With MACE-MPA-0 (machine-learned potential), we obtain for Co7NiCu4 [P3m1] an elastic constant C44 of 54.98 GPa and a Poisson's ratio (Hill average) of 0.316. As measured, bulk KPb2C2O6F (P63/mmc) has a band gap of 3.9 eV (UV-vis absorption edge). With HSE06+D3, we obtain for a 2D sheet of KPb2C2O6F [P6_3/mmc] (N = 2 layers) a calculated smallest direct gap of 4.532 eV and a hole mass (harmonic mean over directions) of 1.145 m_e. With DFT (r2SCAN), we obtain for neutral v(Ta) (site 2 of 3) in Ta10Ga6C [P-31m] (34-atom host supercell, chemical potentials taken from the elemental phases) a formation energy of 1.8 eV. With PBEsol+DMFT, we obtain for Ti2IrRhCo2Al2 [P-4m2] a largest lasting moment of a d shell in the paramagnet of 0.630 μB and a largest instantaneous moment of a d shell of 1.550 μB. Experiment gives Hg (solid) a band gap of 0 eV (a metal, no gap). Calculations on Hg [P63/mmc] with DFT (PBEsol) yield a calculated band gap of 0.0 eV. Calculations on the (1 1 0) face of Pb2Sn2SSe3 [P4mm] (film 14.9 angstroms in thickness) with sX-LDA yield an ionization potential of 4.3 eV. Calculations on the (001) surface of RuInO4 [P2/c] (10.4 Å film) with hybrid DFT (HSE06) (remark: not the ground state) yield a calculated band gap of 1.7 eV. With DFT (r2SCAN), we obtain for the (010) surface of Ba2GeO2Te2 [P21/m] (12.8 Å film) an ionization potential of 5.2 eV. Calculations on Ni2AuCu [P4mm] with DFT (PBEsol) yield a bulk modulus of 192 GPa. With DFT (r2SCAN), we obtain for Cr substituting for Ag in AgAlS2 [P3m1] (1 in 9) a substitution energy of 0.1 eV. With PET-OMat-S (machine-learned potential), we obtain for Tl2HfCl4IBr [Cm] (remark: doubtful: it relaxed to a cell whose proportions differ from the given one's by over 8%) a volume of 35 Å³ per atom. With SOGGA, we obtain for P substituting for Se in Cu3AsSe4 [I-42m] (1 in 16) a density of states within about 0.4 eV of the Fermi level of 0.387 states/eV per atom. With DFT (PBEsol), we obtain for the (0 1 0) face of Au2Ag3 [Immm] (film 4.1 angstroms in thickness) a surface energy of 1.2 J/m². Calculations on a 2D sheet of titanium monofluoride with hybrid DFT (HSE06) yield a work function of 3.8 eV. Calculations on the (10-10) face of Li2IrSi3 [P6_3/mmc] (film 12.9 angstroms in thickness) with hybrid DFT (HSE06) (remark: doubtful: it includes the strain energy of another functional's geometry) yield a surface energy of 1.0 J/m². With DFT-LDA, we obtain for the (110) surface of Mg2ZnN2 [I4/mmm] (6.6 Å film) a surface energy of 0.8 J/m². Calculations on the (1 1 0) face of IrRh4 [I4/m] (film 4.2 angstroms in thickness) with DFT-LDA yield a density of states within about 0.2 eV of the Fermi level of 2.326 states/eV per atom. Calculations on P(N) in iron dinitride [Pnnm] (1 out of 16) with DFT (PBEsol) yield a density of states within about 0.4 eV of the Fermi level of 0.684 states/eV per atom, a spin polarisation near the Fermi level of -7.43 %, a net spin moment of the cell of 0.602 μB and a largest spin moment on one atom of 0.147 μB. With DFT (r2SCAN), we obtain for neutral v(Sb) in Au5SiSb [P4/mmm] (calculated in a cell of 28 atoms) a density of states within about 0.4 eV of the Fermi level of 0.299 states/eV per atom. With HISS, we obtain for Au(Mg) in Ca3MgO4 [Pmmm] (1 out of 4) a calculated gap between filled and empty levels of 2.677 eV, a net spin moment of the cell of 1 μB and a largest spin moment on one atom of 0.548 μB. With hybrid DFT (HSE06), we obtain for a neutral Se-on-Sn antisite (site 2 of 2) in TiSn2PtSe8 [P2/m] (24-atom cell, from the pure elements) (remark: doubtful: it includes the strain energy of another functional's geometry) a formation energy of 1.7 eV. With hybrid DFT (HSE06), we obtain for the (1 0 0) face of Ga5PAs4 [I-4m2] (film 7.9 angstroms in thickness) an ionization potential of 5.5 eV. Calculations on a (100)-oriented film of strontium peroxide (approximately 10 Å thick, with S on the outermost O sites) with optB86b-vdW yield an ionization potential of 5.3 eV. With DFT-LDA, we obtain for the (1 1 0) face of La2IrPd [Fm-3m] (film 10.1 angstroms in thickness) (remark: doubtful) a density of states within about 0.2 eV of the Fermi level of 0.603 states/eV per atom. With DFT (PBEsol), we obtain for In3P2O8 [I-43d] a calculated widest gap near the Fermi level of 3.141 eV and a calculated gap between filled and empty levels of 3.141 eV. With DFT (PBEsol), we obtain for Ba3Ca3AsP5 [R3] a bulk modulus of 47 GPa. With r²SCAN+SOC, we obtain for the (10-11) face of RuPt [R-3m] (film 4.7 angstroms in thickness) (remark: doubtful: it includes the strain energy of another functional's geometry) a surface energy of 2.3 J/m². Calculations on MgCd3Sn2O8 [Pm] with TASK (remark: doubtful) yield a hole mass (harmonic mean over directions) of 2.435 m_e. Calculations on the (11-20) face of CrRh3 [P-6m2] (film 4.0 angstroms in thickness) with r²SCAN+rVV10 yield a density of states within about 0.2 eV of the Fermi level of 1.349 states/eV per atom. Calculations on the (010) surface of Ni5Ge [Cmmm] (10.4 Å film) with DFT (r2SCAN) yield a net magnetic moment of 0.3 μB per atom. With MACE-MPA-0 (machine-learned potential), we obtain for D022-TiNi3 (remark: without LO-TO splitting) a highest zone-center phonon frequency of 229 cm⁻¹. With DFT (PBEsol), we obtain for the (1 0 0) face of BaAuZnGa2 [I-4m2] (film 9.2 angstroms in thickness) a work function of 3.6 eV.